Computed values

formula; symmetry; system; theory; remark; result; expt.
tetragonal copper zinc germanium selenide; I-4; -; HLE17; -; directionally averaged hole effective mass (harmonic mean) 0.279 m_0; -
monoclinic SrH2GeO2BrCl; Cm; -; PBEsol; without LO-TO splitting; top zone-centre optical mode 3531 cm⁻¹; -
rhombohedral Ba4N2HBr; R-3m; -; DSH; -; calculated band-gap energy 2.80 eV; -
orthorhombic NbNiSi; Imma; -; SevenNet-l3i5 (machine-learned potential); without LO-TO splitting; top zone-centre optical mode 483 cm⁻¹; -
CsK2F3; P-3m1; -; PBEsol; doubtful; directionally averaged hole effective mass (harmonic mean) 4.339 m_0; -
orthorhombic MnFeCoSn; Pmmm; -; r²SCAN; doubtful; V/N 14.3 Å³/atom; -
Ga3BN3As; P3m1; -; r2SCAN+SOC; -; near-Fermi-level density of states (DOS, window half-width ≈ 0.2 eV) 0.110 states/eV per atom; -
trigonal Ti2NbIr9; P-3m1; -; LDA; -; V/N 14.0 Å³/atom; -
Cs2SeSO5; P1; -; r2SCAN+rVV10; -; calculated band-gap energy 4.04 eV; -
tetragonal MgZn4STe4; I-4; -; HSE06; without LO-TO splitting; top zone-centre optical mode 275 cm⁻¹; -
cubic NaCaCoH6; F-43m; -; GW (G₀W₀@HSE06); -; calculated lowest direct band-gap energy E_dir 4.575 eV; -
Pb3Sn2SeTe4; R-3m; +0.8% biaxial strain in the (11-20) plane; HSE06; without LO-TO splitting; top zone-centre optical mode 136 cm⁻¹; -
orthorhombic Ta4ZrNbW2Co4; Amm2; (001) plane strained biaxially by -0.75%; HSE06; -; calculated band-gap energy 0.00 eV; -
KTlSn2Br6; R3; -; PET-OMat-S (machine-learned potential); -; "transverse acoustic velocity vT in polycrystalline form 0.793 km/s; elastic-constant Debye temperature TD 77.38 K"; -
trigonal Mg3Hg3S4Se2; P3m1; -; B3PW91; -; calculated band-gap energy 1.22 eV; -
monoclinic YNaO2; C2/m; -; MACE-MPA-0 (machine-learned potential); -; V/N 14.3 Å³/atom; YNaO2 (C2/c): volume = 13.62 Å³/atom (diffraction)